First-principles data

compound & space group & system & functional & mean atomic volume [Å^3/atom] & experiment \\
\hline
cubic SrTiF6 & Fm-3m, No. 225 & - & HSE06 & 19.8 & - \\
Ba2La4SO7 & R3m & - & PBEsol & 21.0 & - \\
rhombohedral LiScTe2 & R-3m, No. 166 & - & PBEsol & 24.9 & - \\
tetragonal YTi2N3 & I4/mmm, No. 139 & external pressure of 6 GPa & PBEsol & 10.7 & - \\
VS & Pnma & -0.5% biaxial strain in the (001) plane & PBEsol & 12.9 & unstrained VS (Pnma): volume 14.11 Å³/atom (diffraction) \\
rhombohedral LiInSeTe & R3m, No. 160 & - & r2SCAN & 29.9 & - \\
orthorhombic W2InGaO8 & Imm2, No. 44 & external pressure of 1.5 GPa & PBEsol & 11.3 & - \\
orthorhombic AlGa2N3 & Imm2, No. 44 & - & LDA & 10.8 & - \\
MgSn2S2Se & Immm & - & SevenNet-l3i5 (machine-learned potential) & 23.5 & - \\
rhombohedral CdSe & R3m, No. 160 & - & Stillinger-Weber (force field) & 27.7 & CdSe (P63mc): volume 28.05 Å³/atom (diffraction) \\
orthorhombic In3AlAs2P2 & Pmm2, No. 25 & - & r²SCAN+SOC & 25.6 & - \\
CdSc2Zn & P4/mmm & - & r2SCAN & 20.1 & - \\